Simulation summary

A neutral vacant N site (Va$_{N}$) (site 2 of 6) in Al1 Ga2 In3 N6 (P3m1) (36 atoms per supercell, pure elements as reference) was studied in AM05 (remark: doubtful: it includes the strain energy of another functional's geometry), where its formation enthalpy equals 1.43 eV.
A neutral vacant Li site (Va$_{Li}$) (site 1 of 2) in Li2 Nb1 O6 Ta1 (R3) (40 atoms per supercell, pure elements as reference) was studied in GGA-PBEsol, where its formation enthalpy equals 5.17 eV.
Within MEAM (force field), hexagonal close-packed yttrium (0001) (film thickness 11.1 Å) is found to have a surface formation energy of 1.66 J/m2.
cubic gallium phosphide (110) (film thickness 7.7 Å) was studied in PBE+D4, where its electron affinity equals 4.04 eV. Measurements on the (110) surface of GaP (F-43m) find an electron affinity of 3.74 eV ((110) face, photoemission ionisation energy less the band gap).
tetragonal lead(II) oxide was studied in DFT-LDA, where its volume per atom equals 18.8 Å³ per atom. In the lab, it shows a volume of 19.83 Å³/atom (295 K, diffraction).
Within PET-OMat-S+D3(BJ) (machine-learned potential), Cd at the Ga position (Cd$_{Ga}$) in Al1 As1 Ga1 Sb1 (Pmm2) (1-in-8 replacement) is found to have a ΔE$_{sub}$ of 0.69 eV.
Y3TiCd5Si6 (P31m) was studied in GGA-PBEsol, where its density of states N(E) averaged over approximately E$_{F}$ ± 0.4 eV equals 0.339 states/eV per atom and its mixing enthalpy with respect to P$\bar{3}$m1 YTi$_{2}$Si$_{2}$ and P$\bar{3}$m1 YCd$_{2}$Si$_{2}$ equals -22.14 meV atom⁻¹.
GeSi3 (R-3m) was studied in r2SCAN meta-GGA, where its density of states N(E) averaged over approximately E$_{F}$ ± 0.4 eV equals 0.439 states/eV per atom.
Within DFT-LDA, neutral Li in an interstitial position (Li$_{i}$) in cubic perovskite barium zirconate (40 atoms per supercell, pure elements as reference) (remark: doubtful: it includes the strain energy of another functional's geometry) is found to have a formation enthalpy of 0.85 eV.
A neutral vacant Ge site (Va$_{Ge}$) (next to 2 C and 2 Ge) in C1 Ge3 (P$\bar{4}$m2) (Ge-rich case, periodic cell with 32 atoms) was studied in MACE-MPA-0 (machine-learned potential) (remark: doubtful: it relaxed to a cell whose proportions differ from the given one's by over 8%), where its formation enthalpy equals 0.79 eV.
Within GGA-PBE, a neutral Sn vacancy in Au5Sn (R32) (24-atom cell, Sn-rich) (remark: doubtful) is found to have a formation enthalpy of 1.00 eV.
Within r2SCAN meta-GGA, Bi2 Br1 I1 O2 (Pmn2$_{1}$) is found to have a ρ$_{calc}$ of 7.425 g/cc, a ⟨d$_{NN}$⟩ of 2.496 Å, a unit-cell edge length a of 3.970 Å, a lattice constant b of 7.637 Å, a lattice parameter c of 9.689 Å and a Br–neighbour distance averaged over the 3 closest atoms of 3.224 Å.
Within GGA-PBEsol, the (111) surface of Mo (Im-3m) (4.5 Å film) (remark: doubtful) is found to have a density of states N(E) averaged over approximately E$_{F}$ ± 0.2 eV of 0.644 states/eV per atom.
Within GGA-PBEsol, Mg3 N8 Si4 Zn1 (P1) is found to have a CBM effective mass of 0.35 m0.
Within GGA-PBE, HfSnSi2O8 (I-4m2) is found to have a CBM effective mass of 0.41 m0.
Cl substituting for B in V5B2Si (I4/mcm) (12.5% Cl) was studied in r2SCAN meta-GGA, where its unit-cell edge length a equals 5.807 Å, its lattice parameter c equals 10.68 Å, its average distance from the impurity site to its closest neighbour equals 2.315 Å and its relative change in mean atomic volume equals 1.427 %.
Within PBE0, AlIn3Sb4 (P-43m) (remark: doubtful: it includes the strain energy of another functional's geometry) is found to have a mixing enthalpy with respect to F$\bar{4}$3m InSb and F$\bar{4}$3m AlSb of 4.564 meV atom⁻¹.
Within r²SCAN+rVV10, the (110) surface of HfTaB2 (P4/mmm) (9.3 Å film) is found to have a theoretical E$_{g}$ of 0.00 eV.
Within HSEsol, CuPt-ordered In$_{0.5}$Ga$_{0.5}$As (11$\bar{2}$0) (film thickness 8.4 Å) is found to have a theoretical direct band gap of 1.516 eV. In experiments on bulk In0.5Ga0.5As (alloy, F-43m), the band gap is 0.81 eV.
Within DFT-LDA, the (11-20) surface of In2Ga2AlAs5 (R3m) (8.4 Å film) is found to have an electron affinity of 4.12 eV.
Within GGA-PBE, a neutral vacant Al site (Va$_{Al}$) (site 2 of 2) in ordered In$_{0.5}$Al$_{0.5}$As (Ima2) (simulation box of 32 atoms) (remark: doubtful: the moment doesn't fit the electron count, so bands are partly filled on this k-mesh) is found to have a total magnetic moment per cell of 0.535 μB and a largest local magnetic moment (spin contribution) of 0.045 μB.
A nanosheet of 1T-platinum diselenide (1L) was studied in DFT-LDA, where its valence band maximum below the vacuum level equals 5.89 eV.
Mg1 O2 Pt1 (11$\bar{2}$0) (R$\bar{3}$m) (film thickness 8.9 Å) was studied in WC, where its density of states N(E) averaged over approximately E$_{F}$ ± 0.2 eV equals 1.106 states/eV per atom.
Within GGA-PBEsol, Ag1 O2 Rh1 (P6$_{3}$/mmc) is found to have a unit-cell edge length a of 3.056 Å, a lattice parameter c of 12.41 Å, a ρ$_{calc}$ of 8.029 g/cc, a ⟨d$_{NN}$⟩ of 2.048 Å and a shortest interatomic distance d$_{min}$ of 2.030 Å.